Simulation summary

MACE-MPA-0 (machine-learned potential) gives In6GaB3P4As6 in C2, monoclinic a modulus of rigidity (Hill average) of 25.76 GPa, a Hill Young's modulus EH of 68.67 GPa, a Γ-point frequency of the computational cell's topmost phonon branch of 416.3 1/cm, an E_mix (ref. In3Ga2P2As3 and In3B2P2As3, both Imm2) of 19.20 meV atom⁻¹, a Voigt-Reuss-Hill Poisson ratio ν_VRH of 0.333 and a Vickers hardness HV from an empirical formula of 3.890 GPa. PET-OMat-S (machine-learned potential) gives YRh2B2C in Fmmm, orthorhombic a modulus of rigidity (Hill average) of 38.79 GPa, a Hill Young's modulus EH of 109.0 GPa, a Voigt-Reuss-Hill Poisson ratio ν_VRH of 0.406, a polycrystalline longitudinal elastic wave velocity vl of 5.766 km s⁻¹, an isotropic aggregate VS of 2.299 km s⁻¹ and an elastic-constant Debye temperature TD of 335.1 K. vdW-DF3-opt2 predicts that cubic GeTe in Fm-3m has a modulus of rigidity (Hill average) of 43.75 GPa, a Hill Young's modulus EH of 101.7 GPa, a C11 of 158.6 GPa, a C12 of -3.92 GPa, a C44 of 28.15 GPa and a Voigt-Reuss-Hill Poisson ratio ν_VRH of 0.163. Experimentally, GeTe (R3m) has a shear modulus of 20 GPa (resonant ultrasound spectroscopy at room temperature), a Young's modulus of 50.9 GPa (resonant ultrasound spectroscopy at room temperature) and a Poisson's ratio of 0.27 (resonant ultrasound spectroscopy at room temperature). PET-OMat-S (machine-learned potential) gives Ag8Ge in I4/mmm, tetragonal a modulus of rigidity (Hill average) of 17.70 GPa, a Hill Young's modulus EH of 49.64 GPa, a C11 of 119.6 GPa, a C12 of 53.95 GPa, a C13 of 80.02 GPa and a C33 of 92.73 GPa. SevenNet-l3i5 (machine-learned potential) predicts that Ni10SiGe in P-1 has a modulus of rigidity (Hill average) of 61.79 GPa, a Hill Young's modulus EH of 168.5 GPa, a Γ-point frequency of the computational cell's topmost phonon branch of 287.3 1/cm, an E_mix (ref. Ni5Si and Ni5Ge, both C2/m) of -0.701 meV atom⁻¹, a Voigt-Reuss-Hill Poisson ratio ν_VRH of 0.364 and a polycrystalline longitudinal elastic wave velocity vl of 5.772 km s⁻¹. Stillinger-Weber (force field) gives Cd2SSe in I-42d a modulus of rigidity (Hill average) of 36.01 GPa, a Hill Young's modulus EH of 89.29 GPa, a C11 of 97.10 GPa, a C12 of 37.27 GPa, a C13 of 37.27 GPa and a C33 of 96.82 GPa. PET-OMAD-S+D3(BJ) (machine-learned potential) gives HfSn2PtSe8 in Cm, monoclinic a modulus of rigidity (Hill average) of 21.86 GPa, a Hill Young's modulus EH of 56.28 GPa and a Voigt-Reuss-Hill Poisson ratio ν_VRH of 0.287. r²SCAN gives Zn2Pt3Si in R-3m, rhombohedral a modulus of rigidity (Hill average) of 50.43 GPa, a Hill Young's modulus EH of 138.4 GPa, a C11 of 278.6 GPa, a C12 of 129.6 GPa, a C13 of 122.8 GPa and a C33 of 325.2 GPa. MACE-MPA-0 (machine-learned potential) gives MnNiF6 in R-3, rhombohedral a modulus of rigidity (Hill average) of 42.24 GPa, a Hill Young's modulus EH of 89.05 GPa, a C11 of 78.00 GPa, a C12 of -17.21 GPa, a C13 of 25.40 GPa and a C33 of 105.2 GPa. r²SCAN predicts that Ag3AsSe4 in Pmn21, orthorhombic has a modulus of rigidity (Hill average) of 11.08 GPa, a Hill Young's modulus EH of 30.25 GPa, a Voigt-Reuss-Hill Poisson ratio ν_VRH of 0.365, a polycrystalline longitudinal elastic wave velocity vl of 2.983 km s⁻¹, an isotropic aggregate VS of 1.374 km s⁻¹ and an elastic-constant Debye temperature TD of 157.1 K. PET-MAD-S 1.6+D3(BJ) (machine-learned potential) gives TeAsCl in P3m1, trigonal a modulus of rigidity (Hill average) of 17.77 GPa, a Hill Young's modulus EH of 43.95 GPa, a C11 of 69.71 GPa, a C12 of 17.47 GPa, a C13 of 14.80 GPa and a C33 of 33.22 GPa. PBEsol predicts that K4AuCuP2 in C2/m, monoclinic has a modulus of rigidity (Hill average) of 12.65 GPa, a Hill Young's modulus EH of 32.64 GPa, a Γ-point frequency of the computational cell's topmost phonon branch of 339.8 1/cm, a Voigt-Reuss-Hill Poisson ratio ν_VRH of 0.290, a polycrystalline longitudinal elastic wave velocity vl of 3.356 km s⁻¹ and an isotropic aggregate VS of 1.825 km s⁻¹. PET-OMAD-S (machine-learned potential) gives YHf4Ru5 in P4/mmm, tetragonal a modulus of rigidity (Hill average) of 85.48 GPa, a Hill Young's modulus EH of 220.4 GPa, a C11 of 348.5 GPa, a C12 of 92.86 GPa, a C13 of 89.37 GPa and a C33 of 330.6 GPa. PET-OMAD-S (machine-learned potential) predicts that Ti8In2N4SeS in Imm2, orthorhombic has a modulus of rigidity (Hill average) of 89.59 GPa, a Hill Young's modulus EH of 223.4 GPa, a Γ-point frequency of the computational cell's topmost phonon branch of 586.8 1/cm, an E_mix (ref. Ti4InN2S and Ti4InN2Se, both P-6m2) of 4.391 meV atom⁻¹, a Voigt-Reuss-Hill Poisson ratio ν_VRH of 0.247 and a polycrystalline longitudinal elastic wave velocity vl of 6.589 km s⁻¹. MACE-MPA-0 (machine-learned potential) predicts that Au13Cu2 in P-1, triclinic has a modulus of rigidity (Hill average) of 20.47 GPa, a Hill Young's modulus EH of 58.46 GPa, a Voigt-Reuss-Hill Poisson ratio ν_VRH of 0.428, a polycrystalline longitudinal elastic wave velocity vl of 3.077 km s⁻¹, an isotropic aggregate VS of 1.094 km s⁻¹ and an elastic-constant Debye temperature TD of 142.8 K. PBEsol gives LiAg2Cl3 in I4/mmm, tetragonal a modulus of rigidity (Hill average) of 8.07 GPa, a Hill Young's modulus EH of 22.97 GPa, a C11 of 64.92 GPa, a C12 of 47.82 GPa, a C13 of 37.22 GPa and a C33 of 69.32 GPa. r²SCAN predicts that Ta2NbMo13 in P4/mmm, tetragonal has a modulus of rigidity (Hill average) of 119.6 GPa, a Hill Young's modulus EH of 310.9 GPa, an E_mix (ref. Nb3Mo13 and Ta3Mo13, both Pm-3m) of -0.183 meV atom⁻¹, a Voigt-Reuss-Hill Poisson ratio ν_VRH of 0.300, a polycrystalline longitudinal elastic wave velocity vl of 6.156 km s⁻¹ and an isotropic aggregate VS of 3.289 km s⁻¹. PET-MAD-S 1.6 (machine-learned potential) gives Nb12Cu3Pb in Fm-3, cubic a modulus of rigidity (Hill average) of 32.45 GPa, a Hill Young's modulus EH of 90.18 GPa, a Γ-point frequency of the computational cell's topmost phonon branch of 236.6 1/cm, an E_mix (ref. Nb3Cu and Nb3Pb, both Pm-3n) of 23.36 meV atom⁻¹, a Voigt-Reuss-Hill Poisson ratio ν_VRH of 0.390 and a polycrystalline longitudinal elastic wave velocity vl of 4.462 km s⁻¹. PET-OMat-S (machine-learned potential) gives Y4Ni3PdSi2 in Cm a modulus of rigidity (Hill average) of 34.28 GPa, a Hill Young's modulus EH of 91.97 GPa, a Γ-point frequency of the computational cell's topmost phonon branch of 335.8 1/cm, an E_mix (ref. Y2Ni2Si and Y2Pd2Si, both Immm) of 2.731 meV atom⁻¹, a Voigt-Reuss-Hill Poisson ratio ν_VRH of 0.341 and a polycrystalline longitudinal elastic wave velocity vl of 4.789 km s⁻¹. MACE-MPA-0 (machine-learned potential) gives Fe6Co2Pd3Ni in P4mm, tetragonal a modulus of rigidity (Hill average) of 65.86 GPa, a Hill Young's modulus EH of 174.5 GPa, a C11 of 249.2 GPa, a C12 of 84.42 GPa, a C13 of 155.8 GPa and a C33 of 212.6 GPa. PET-MAD-S 1.6 (machine-learned potential) gives Ti8CdCu3 in C2/m, monoclinic a modulus of rigidity (Hill average) of 41.83 GPa, a Hill Young's modulus EH of 111.5 GPa, a Γ-point frequency of the computational cell's topmost phonon branch of 299.8 1/cm, a Voigt-Reuss-Hill Poisson ratio ν_VRH of 0.332, a polycrystalline longitudinal elastic wave velocity vl of 5.294 km s⁻¹ and an isotropic aggregate VS of 2.653 km s⁻¹. MACE-MPA-0 (machine-learned potential) predicts that MnCoPdAu6 in Cm, monoclinic has a modulus of rigidity (Hill average) of 33.70 GPa, a Hill Young's modulus EH of 93.53 GPa, a Γ-point frequency of the computational cell's topmost phonon branch of 172.5 1/cm, an E_mix (ref. Mn2PdAu6 and Co2PdAu6, both C2/m) of -1.992 meV atom⁻¹, a Voigt-Reuss-Hill Poisson ratio ν_VRH of 0.388 and a polycrystalline longitudinal elastic wave velocity vl of 3.451 km s⁻¹. SevenNet-0+D3(BJ) (machine-learned potential) gives Bi2Sb2S3Se3 in Pmc21, orthorhombic a modulus of rigidity (Hill average) of 17.49 GPa, a Hill Young's modulus EH of 44.43 GPa and a Voigt-Reuss-Hill Poisson ratio ν_VRH of 0.270. PBEsol gives Ba2Pt4InSn in P-3m1 a modulus of rigidity (Hill average) of 26.40 GPa, a Hill Young's modulus EH of 69.67 GPa, a C11 of 141.8 GPa, a C12 of 70.52 GPa, a C13 of 26.09 GPa and a C33 of 86.26 GPa. PET-OMat-S (machine-learned potential) predicts that MgPtAs in F-43m has a modulus of rigidity (Hill average) of 19.35 GPa, a Hill Young's modulus EH of 54.29 GPa, a C11 of 107.2 GPa, a C12 of 85.60 GPa, a C44 of 28.62 GPa and a Voigt-Reuss-Hill Poisson ratio ν_VRH of 0.403. PET-OMAD-S (machine-learned potential) predicts that HfZr5C2P2 in Amm2, orthorhombic has a modulus of rigidity (Hill average) of 99.04 GPa, a Hill Young's modulus EH of 245.4 GPa, a Γ-point frequency of the computational cell's topmost phonon branch of 618.2 1/cm, an E_mix (ref. Zr3CP and Hf3CP, both Cmcm) of -9.562 meV atom⁻¹, a Voigt-Reuss-Hill Poisson ratio ν_VRH of 0.239 and a polycrystalline longitudinal elastic wave velocity vl of 6.226 km s⁻¹. PET-OMat-S (machine-learned potential) gives Ti3MoNi2 in P4/mmm, tetragonal a modulus of rigidity (Hill average) of 45.04 GPa, a Hill Young's modulus EH of 123.2 GPa, a C11 of 223.6 GPa, a C12 of 155.3 GPa, a C13 of 99.15 GPa and a C33 of 241.2 GPa. PET-OMat-S (machine-learned potential) predicts that Fe5CoPt4 in Pmmm, orthorhombic has a modulus of rigidity (Hill average) of 60.77 GPa, a Hill Young's modulus EH of 162.0 GPa, a Voigt-Reuss-Hill Poisson ratio ν_VRH of 0.333, a polycrystalline longitudinal elastic wave velocity vl of 4.198 km s⁻¹, an isotropic aggregate VS of 2.102 km s⁻¹ and an elastic-constant Debye temperature TD of 294.8 K. r²SCAN gives Pt2AgSe3 in P-3m1, trigonal a modulus of rigidity (Hill average) of 21.91 GPa, a Hill Young's modulus EH of 58.86 GPa, a C11 of 124.5 GPa, a C12 of 50.34 GPa, a C13 of 44.45 GPa and a C33 of 66.75 GPa. PET-OMAD-S (machine-learned potential) gives Ta6Ru5Rh in C2/m, monoclinic a modulus of rigidity (Hill average) of 97.06 GPa, a Hill Young's modulus EH of 258.6 GPa, a Voigt-Reuss-Hill Poisson ratio ν_VRH of 0.332, a polycrystalline longitudinal elastic wave velocity vl of 5.053 km s⁻¹, an isotropic aggregate VS of 2.532 km s⁻¹ and an elastic-constant Debye temperature TD of 339.3 K. PET-OMAD-S (machine-learned potential) predicts that Mg3La3Ir2Au in P-62m has a modulus of rigidity (Hill average) of 27.12 GPa, a Hill Young's modulus EH of 72.54 GPa, a C11 of 103.1 GPa, a C12 of 48.87 GPa, a C13 of 63.89 GPa and a C33 of 116.0 GPa. PBEsol predicts that Sn2Ge7Si3 in Cm, monoclinic has a modulus of rigidity (Hill average) of 40.03 GPa, a Hill Young's modulus EH of 99.81 GPa, a Voigt-Reuss-Hill Poisson ratio ν_VRH of 0.246 and a Vickers hardness HV from an empirical formula of 6.045 GPa.